DFT results

copper(II) metasilicate (space group No. 51)
functional: GGA-PBEsol
remark: not the ground state
net magnetization: 0.20 μ_B/atom

Sr4BrCl7 (space group P-43m)
functional: HSE
theoretical electronic band gap: 6.17 eV

tetragonal strontium hafnium oxide, +3% biaxial strain in the (100) plane
functional: HSE06+BSE
n_BSE(589 nm): 2.135

Ti4PdAg3 (space group P4/mmm)
functional: MACE-MPA-0 (machine-learned potential)
bulk modulus: 123 GPa

Bi1 I3 Mn3 (space group No. 6), on the lattice of Zn3BiI3
functional: PBEsol+DMFT
maximum dynamically screened moment of a d shell in the paramagnetic state: 4.849 μ_B
largest unscreened (instantaneous) d-shell local moment: 4.865 μ_B

ordered Hf0.5Zr0.5TaGe (space group No. 107)
functional: r²SCAN
formation energy: -0.67 eV atom⁻¹

CaAgCu (space group P4/nmm)
functional: TM
remark: doubtful: it includes the strain energy of another functional's geometry
formation energy: -0.01 eV atom⁻¹

Au1 Cs1 K1 Sb1 (space group No. 11), at 2 GPa
functional: AM05
theoretical min. direct gap: 0.842 eV

Fe2 O7 Sb2 (space group No. 12)
functional: r²SCAN
remark: not the ground state
aggregate compressional wave velocity VP: 4.829 km s⁻¹
transverse sound velocity vt of the polycrystalline aggregate: 2.263 km s⁻¹
θD from the mean sound velocity: 314.7 K

Ga1 In2 N4 Y1 (space group No. 111)
functional: TM
atomic volume: 15.1 Å^3/atom

Be1 Cl5 Cs1 Mg1 (space group No. 1)
functional: GGA-PBEsol
remark: without LO-TO splitting
highest-frequency Γ mode without LO–TO splitting: 634 cm-1

ordered In0.8Ga0.2P0.2As0.8 (space group No. 44), -2.4% uniaxial strain along [010]
functional: HISS
atomic volume: 25.9 Å^3/atom

Al2 As2 Ga2 Ge1 Se1 (space group No. 5)
functional: optB88-vdW
atomic volume: 24.4 Å^3/atom

Al4 As3 In3 P4 (space group No. 160)
functional: HSE12
theoretical min. direct gap: 1.788 eV
mh* (harmonic average over directions): 0.273 m0

beta-trilithium antimonide, +3.6% shear strain between [110] and [001]
functional: GGA-PBEsol
remark: without LO-TO splitting
highest-frequency Γ mode without LO–TO splitting: 367 cm-1

ordered Ba0.25Sr0.5Ca0.25Te (space group No. 10), -0.5% biaxial strain in the (100) plane
functional: GGA-PBEsol
remark: without LO-TO splitting
highest-frequency Γ mode without LO–TO splitting: 168 cm-1

Ga4P3Sb (space group Amm2)
functional: r²SCAN
density: 4.601 g cm⁻³
average nearest-neighbor distance ⟨dNN⟩: 2.396 Å
unit-cell edge length a: 3.975 Å
lattice parameter b: 7.962 Å
cell parameter along the c axis: 11.26 Å
mean bond length between the Ga site and its 4 nearest neighbours: 2.438 Å

C1 Cd1 Y3 (space group No. 221)
functional: GGA-PBEsol
atomic volume: 23.1 Å^3/atom

4Hb-tantalum disulphide (space group No. 194), -0.5% biaxial strain in the (0001) plane
functional: MVS
theoretical electronic band gap: 0.00 eV

Cd1 Pb3 S1 Se3 (space group No. 8)
functional: optB86b-vdW
theoretical min. direct gap: 0.890 eV

Ru1 Si2 Ti2 (space group No. 71), +1.6% biaxial strain in the (001) plane
functional: r²SCAN
density of electronic states g(E) within roughly 0.2 eV on either side of the Fermi level: 0.673 states/eV per atom
energy relative to the unstrained structure: 10.39 meV atom⁻¹
direction-averaged in-plane stress σip (positive for tension): 6.798 GPa

B2 Ga2 P3 Sb1 (space group No. 160)
functional: r²SCAN
remark: without LO-TO splitting
highest-frequency Γ mode without LO–TO splitting: 752 cm-1

Br2 Cd1 Cl2 I2 Ir1 Rb1 (space group No. 1)
functional: BEEF-vdW
atomic volume: 36.6 Å^3/atom

TeAsBr (space group P3m1)
functional: LDA
minimum optical phonon frequency ω_min at the Γ point (imaginary modes negative): 86.56 cm-1

SmYO2Br2 (space group Imma), +0.5% biaxial strain in the (001) plane
functional: HSE06+D3(BJ)
maximum atom-resolved spin moment: 4.904 μ_B

Au2 Ca1 Pt1 (space group No. 123)
functional: MACE-MPA-0 (machine-learned potential)
atomic volume: 18.8 Å^3/atom

La1 Li1 S1 Te1 (space group No. 166)
functional: PBE0-1/3
theoretical min. direct gap: 4.529 eV

Ag8 Sc1 Zr1 (space group No. 83)
functional: GGA-PBEsol
atomic volume: 17.3 Å^3/atom

ordered PdIn0.25Ga0.75Sn (space group No. 215)
functional: GGA-PBEsol
atomic volume: 20.3 Å^3/atom

cadmium thiogallate (CdGa2S4)
functional: PET-MAD-S 1.6 (machine-learned potential)
atomic volume: 22.8 Å^3/atom
lab value: volume 22.37 Å³/atom (diffraction)

ferric niobate (space group No. 30), on the lattice of ScNbO4
functional: HSE
average nearest-neighbor distance ⟨dNN⟩: 1.936 Å
mean bond length between the Fe site and its 6 nearest neighbours: 2.078 Å

Br1 Cl1 Fr3 H1 (space group No. 12)
functional: r²SCAN
formation energy: -1.45 eV atom⁻¹